[GGA-PBEsol] SrTeO4 (I41/a), neutral oxygen-site vacancy, 24-atom supercell: theoretical largest eigenvalue gap in the neighborhood of the Fermi level = 2.162 eV, theoretical E_LUMO − E_HOMO = 2.162 eV
[r²SCAN] Cd6SeTe5 (R3): theoretical largest eigenvalue gap in the neighborhood of the Fermi level = 1.067 eV, theoretical E_LUMO − E_HOMO = 1.067 eV
[r²SCAN] Cs2K2HgSb2 (R-3m): theoretical largest eigenvalue gap in the neighborhood of the Fermi level = 1.089 eV, theoretical E_LUMO − E_HOMO = 1.089 eV
[HSE06] SnSb2Te4 (R-3m), arsenic atom occupying a tin lattice site, on 1 of 4 sublattice sites: theoretical largest eigenvalue gap in the neighborhood of the Fermi level = 0.294 eV, theoretical E_LUMO − E_HOMO = 0.000 eV
[HSE12s] Pb2SnS2Se (P1), neutral tin on the selenium site (next to 3 Pb and 3 Sn), 36-atom supercell: theoretical largest eigenvalue gap in the neighborhood of the Fermi level = 0.534 eV, theoretical E_LUMO − E_HOMO = 0.534 eV
[DD-PBE0] KCd2F5 (Immm), neutral cadmium-site vacancy, 32-atom supercell (remark: doubtful: the run may have ended in a false, metastable or unconverged electronic or spin state): theoretical largest eigenvalue gap in the neighborhood of the Fermi level = 4.942 eV, theoretical E_LUMO − E_HOMO = 0.000 eV, highest spin moment of any atom = 0.716 μ_B
[vdW-DF-cx+U] delafossite AgInO2 (R-3m): theoretical largest eigenvalue gap in the neighborhood of the Fermi level = 0.332 eV, theoretical E_LUMO − E_HOMO = 0.332 eV [experiment: band gap = 1.92 eV (α, delafossite)]
[HSE06] Mg3MnN3 (P3), neutral Mg-on-Mn antisite, 42-atom cell: theoretical largest eigenvalue gap in the neighborhood of the Fermi level = 0.653 eV, theoretical E_LUMO − E_HOMO = 0.015 eV, total spin magnetic moment of the cell = 3 μ_B, highest spin moment of any atom = 2.346 μ_B
[GW (G0W0 from r2SCAN)] MgZn4O5 (Immm): theoretical largest eigenvalue gap in the neighborhood of the Fermi level = 3.287 eV, theoretical E_LUMO − E_HOMO = 3.287 eV [experiment: Zn0.8Mg0.2O (alloy, wurtzite, P63mc): optical gap = 3.75 eV (film, 300 K, nominal composition, Mg fraction 0.1725 by EDX, Tauc plot of absorption)]
[HSE06] CdCrF6 (R-3), bismuth atom occupying a cadmium lattice site, on 1 of 4 sublattice sites (remark: doubtful): theoretical largest eigenvalue gap in the neighborhood of the Fermi level = 1.683 eV
[HSE06] SrHfO3 (Pnma), sulfur atom occupying an oxygen lattice site (site 1 of 2), on 1 of 24 sublattice sites: theoretical largest eigenvalue gap in the neighborhood of the Fermi level = 5.144 eV, theoretical E_LUMO − E_HOMO = 5.144 eV [experiment: SrHfO3 (Pnma): band gap = 6.1 eV (film, spectroscopic ellipsometry)]
[HSE06] LiMnSb (P4/nmm), neutral hydrogen interstitial, 24-atom supercell: theoretical largest eigenvalue gap in the neighborhood of the Fermi level = 0.560 eV, theoretical E_LUMO − E_HOMO = 0.560 eV, total spin magnetic moment of the cell = 1 μ_B, highest spin moment of any atom = 4.516 μ_B
[HSE06+D3(BJ)] VBr2 (P-3m1) (remark: not the ground state): theoretical largest eigenvalue gap in the neighborhood of the Fermi level = 3.801 eV, theoretical E_LUMO − E_HOMO = 3.801 eV, highest spin moment of any atom = 2.733 μ_B
[HSE06] K4PdP2S8 (P-1), tellurium atom occupying a sulfur lattice site (site 1 of 4), 6.25% Te-doped: theoretical largest eigenvalue gap in the neighborhood of the Fermi level = 2.568 eV, theoretical E_LUMO − E_HOMO = 2.568 eV
[HSE06] Rb2LiAsO4 (Cmc21), nitrogen atom occupying an oxygen lattice site (site 3 of 3), on 1 of 24 sublattice sites: theoretical largest eigenvalue gap in the neighborhood of the Fermi level = 2.745 eV, theoretical E_LUMO − E_HOMO = 2.745 eV, total spin magnetic moment of the cell = 1 μ_B, highest spin moment of any atom = 0.634 μ_B
[B3LYP] rhombohedral double perovskite Ba2BiTaO6, gadolinium atom occupying a barium lattice site, on 1 of 8 sublattice sites: theoretical largest eigenvalue gap in the neighborhood of the Fermi level = 2.110 eV, theoretical E_LUMO − E_HOMO = 1.553 eV, total spin magnetic moment of the cell = 8 μ_B, highest spin moment of any atom = 6.879 μ_B [experiment: Ba2BiTaO6 (R-3): band gap = 3.2 eV (film, 40 nm, optical absorption)]
[HSE06] Ag3PSe4 (Pmn21): theoretical largest eigenvalue gap in the neighborhood of the Fermi level = 1.310 eV, theoretical E_LUMO − E_HOMO = 1.310 eV
[PBEsol+U] delafossite YCuO2 (R-3m): theoretical largest eigenvalue gap in the neighborhood of the Fermi level = 2.912 eV, theoretical E_LUMO − E_HOMO = 2.912 eV [experiment: YCuO2 (phase not stated): optical gap = 3.5 eV]
[LDA] Bi2Si3O9 (P63/m), tungsten atom occupying a silicon lattice site, on 1 of 6 sublattice sites: theoretical largest eigenvalue gap in the neighborhood of the Fermi level = 2.924 eV, theoretical E_LUMO − E_HOMO = 0.398 eV
[GGA-PBEsol] In2Ga2PAs3 (C2), neutral gallium-site vacancy, 32-atom supercell: theoretical largest eigenvalue gap in the neighborhood of the Fermi level = 0.207 eV, theoretical E_LUMO − E_HOMO = 0.000 eV
[HSE06] chalcopyrite ZnSiAs2, beryllium atom occupying a silicon lattice site, on 1 of 8 sublattice sites: theoretical largest eigenvalue gap in the neighborhood of the Fermi level = 1.701 eV, theoretical E_LUMO − E_HOMO = 0.000 eV [experiment: undoped ZnSiAs2 (I-42d): band gap = 1.7 eV]
[M08-HX] Ga7N3As4 (R3), neutral Ga vacancy (site 1 of 3), 42-atom cell: theoretical largest eigenvalue gap in the neighborhood of the Fermi level = 1.111 eV, theoretical E_LUMO − E_HOMO = 0.000 eV
[GGA-PBEsol] Sc2Se3 (C2/c), neutral scandium-site vacancy (site 1 of 2), 30-atom supercell: theoretical largest eigenvalue gap in the neighborhood of the Fermi level = 0.506 eV, theoretical E_LUMO − E_HOMO = 0.000 eV [experiment: undoped Sc2Se3 (Fddd): band gap = 2.13 eV]
[HSE06] Ca3SiO (Imma), scandium atom occupying a calcium lattice site (11-fold site), 16.7% Sc-doped: theoretical largest eigenvalue gap in the neighborhood of the Fermi level = 0.257 eV, theoretical E_LUMO − E_HOMO = 0.000 eV [experiment: undoped Ca3SiO (Imma): band gap = 0.87 eV (powder, diffuse reflectance)]
[HSE06] YVO4 (I41/amd), palladium atom occupying an yttrium lattice site, on 1 of 8 sublattice sites: theoretical largest eigenvalue gap in the neighborhood of the Fermi level = 2.712 eV, theoretical E_LUMO − E_HOMO = 2.712 eV, total spin magnetic moment of the cell = 1 μ_B, highest spin moment of any atom = 0.597 μ_B [experiment: undoped YVO4 (zircon, I41/amd): band gap = 3.8 eV (single crystal, optical absorption and reflectance)]
[MS1] Pt3PdSe8, neutral platinum on the palladium site in a sheet, 48-atom supercell: theoretical largest eigenvalue gap in the neighborhood of the Fermi level = 1.158 eV, theoretical E_LUMO − E_HOMO = 1.158 eV
[GGA-PBEsol] Cd5ZnSe6 (P1): theoretical largest eigenvalue gap in the neighborhood of the Fermi level = 0.579 eV, theoretical E_LUMO − E_HOMO = 0.579 eV
[r2SCAN+D3(BJ)-ATM] antarcticite (CaH12O6Cl2): theoretical largest eigenvalue gap in the neighborhood of the Fermi level = 5.563 eV, theoretical E_LUMO − E_HOMO = 5.563 eV
[HSE06] CaMoSiO5 (C2/c), neutral oxygen-site vacancy (site 3 of 3), 32-atom supercell (remark: doubtful): theoretical largest eigenvalue gap in the neighborhood of the Fermi level = 1.078 eV, total spin magnetic moment of the cell = 8 μ_B
[HSE06] PbCd2Te3 (Pmn21): theoretical largest eigenvalue gap in the neighborhood of the Fermi level = 1.827 eV, theoretical E_LUMO − E_HOMO = 1.827 eV
[HSE06] Ca5As4P4 (C2/m): theoretical largest eigenvalue gap in the neighborhood of the Fermi level = 1.720 eV, theoretical E_LUMO − E_HOMO = 1.720 eV
[HSE06] ZnCN2 (R-3m), neutral fluorine interstitial, 32-atom supercell (remark: doubtful: a hybrid seldom loses a moment, so this one has probably kept a false state from its start): theoretical largest eigenvalue gap in the neighborhood of the Fermi level = 2.776 eV, theoretical E_LUMO − E_HOMO = 0.000 eV, total spin magnetic moment of the cell = 0.000 μ_B, highest spin moment of any atom = 0.000 μ_B [experiment: undoped ZnCN2 (I-42d): band gap = 4.32 eV (indirect gap)]